[r2SCAN meta-GGA] Mg4Co (I4/m): electronic DOS in a window of about ±0.4 eV centered on the Fermi energy = 0.423 states/eV per atom
[vdW-DF3-opt2] La2Cu4GeSbP2 (I212121) (remark: doubtful: it includes the strain energy of another functional's geometry): energy relative to the composition-weighted average of La2Cu4GeSb3 and La2Cu4GeP3 in their P-4m2 forms = 1.354 meV per atom
[r²SCAN+SOC] AgZnBi (C2/m), Cu-on-Zn substitution, sublattice concentration 1/8: electronic DOS in a window of about ±0.4 eV centered on the Fermi energy = 0.269 states/eV per atom
[r2SCAN meta-GGA] La3RuTe (C2/m): volume = 30 Å³/atom
[HSE06 hybrid DFT] (11-20)-oriented CaYRh4Sn2 surface (P-6m2), 8.9-Å-thick slab: electronic DOS in a window of about ±0.2 eV centered on the Fermi energy = 0.420 states/eV per atom
[r2SCAN meta-GGA] In2F3 (C2/m): calculated Eg = 1.2 eV
[r²SCAN+SOC] Mg3ZrCu4 (R-3m): electronic DOS in a window of about ±0.4 eV centered on the Fermi energy = 0.418 states/eV per atom
[r²SCAN-L] V5Se4 (I4/m), La-on-vanadium substitution (12-fold site), sublattice concentration 1/15 (remark: doubtful: it includes the strain energy of another functional's geometry): substitution energy E_sub = 3.4 eV
[DFT (PBEsol)] CaLa4Se5 (I4/m), neutral Ca-on-La antisite, 30-atom simulation cell, with respect to the elemental phases: defect formation energy = 0.1 eV
[r2SCAN meta-GGA] Mg2Cd2STe3 (C2), Bi-on-Te substitution (site 2 of 2), sublattice concentration 1/12: net magnetic moment of the simulation cell (spin only) = 1 μ_B, largest atomic spin magnetic moment = 0.334 μ_B
[r²SCAN+rVV10] Ti3Ni2Al (P4/mmm): electronic DOS in a window of about ±0.4 eV centered on the Fermi energy = 1.002 states/eV per atom
[OFR2] Hf4Ni2AsP (P-1) (remark: doubtful: it includes the strain energy of another functional's geometry): ΔEf = -0.9 eV/atom
[HISS] (100)-oriented Ni6SiS2 surface (I4mm), 6.9-Å-thick slab: calculated Eg = 0.0 eV
[DD-RSH-CAM] Li3TaO4 (P2/c): calculated widest band gap in the vicinity of the Fermi level = 7.519 eV, calculated HOMO-LUMO energy gap ΔEHL = 7.519 eV; vs experiment: Li3TaO4 (alloy, Fm-3m): band gap 4.65 eV
[DFT-LDA] In2Ga4Te3S3, Sb-on-Te substitution (next to 3 Ga) in a sheet, sublattice concentration 1/9 (remark: doubtful: it includes the strain energy of another functional's geometry): substitution energy E_sub = 1.2 eV
[HSE06 hybrid DFT] (11-20)-oriented SrZnSi surface (P63/mmc), 6.4-Å-thick slab: ionization potential (IP) = 3.7 eV
[TASK] Li6NCl3 (P-3m1): directionally averaged hole effective mass (harmonic mean) = 1.429 mₑ
[r²SCAN+D3(BJ)] Hf4TaSe10 (P-1), La-on-Hf substitution (site 1 of 2), sublattice concentration 1/8: unit-cell parameter a = 3.769 Å, cell parameter along the b axis = 8.991 Å, lattice constant c = 11.81 Å, avg. dopant–NN distance (6 neighbors) = 2.913 Å, change in average atomic volume = 4.345 %
[MS0] (001)-oriented Rb2ZrCl2I4 surface (C2/m), 19.2-Å-thick slab: ionization potential (IP) = 5.8 eV
[vdW-DF3-opt2] WPtNi (I4mm): electronic DOS in a window of about ±0.2 eV centered on the Fermi energy = 0.854 states/eV per atom, average vF = 3.902 10⁵ m/s
[TASK] CaGaI3 (C2/m): calculated Eg = 4.3 eV
[DFT (PBEsol)] (101)-oriented Zr5Mo surface (P4/mmm), 12.7-Å-thick slab (remark: doubtful: the cells may differ in a second way, such as a distortion that only some of them made, so their differences needn't come from the stated change): work function φ = 3.4 eV
[DFT (PBEsol)] MnCo5Al4 (P4/mmm), neutral Co vacancy (site 1 of 3), 40-atom simulation cell, with respect to the elemental phases: defect formation energy = 1.5 eV
[r²SCAN+rVV10] Fe3PtPd3Ni5 (Pm), neutral Pt-on-Fe antisite (next to 6 Ni, 4 Pd and 2 Pt), supercell size: 24 atoms: electronic DOS in a window of about ±0.4 eV centered on the Fermi energy = 0.709 states/eV per atom, spin polarization near EF = -57.16 %, net magnetic moment of the simulation cell (spin only) = 26.6 μ_B, largest atomic spin magnetic moment = 3.391 μ_B
[r2SCAN meta-GGA] A15 Ta3Sn, Hf-on-Ta substitution, sublattice concentration 1/24: electronic DOS in a window of about ±0.4 eV centered on the Fermi energy = 0.943 states/eV per atom
[PET-OMAD-S (machine-learned potential)] SnZnO2 (P-1), (001) surface, 4.4 Å film: specific surface energy = 0.3 J/m2
[HSE06 hybrid DFT] SnSi4 (C2/c), Bi-on-Si substitution (site 2 of 4), sublattice concentration 1/24 (remark: doubtful): substitution energy E_sub = 1.3 eV
[HSE06 hybrid DFT] ScInAl4N6 (Cm): calculated Eg = 3.7 eV
[DFT (PBEsol)] (110)-oriented CrIr5 surface (Amm2), 6.9-Å-thick slab: work function φ = 5.1 eV
[HSE06 hybrid DFT] (110)-oriented orthorhombic lanthanum orthotantalate surface, 3.8-Å-thick slab: average nearest-neighbour interatomic distance = 1.953 Å, film thickness (nucleus to nucleus) = 3.296 Å, shortest interatomic distance = 1.797 Å
[HSE06 hybrid DFT] trirutile zinc tantalate, C-on-O substitution (site 1 of 2), sublattice concentration 1/24: substitution energy E_sub = 8.6 eV
[PBEsol+D3(BJ)] Mg3Ag2Ga9 (C2/m), Pb substituting for Ag, 1 in 4: electronic DOS in a window of about ±0.4 eV centered on the Fermi energy = 0.345 states/eV per atom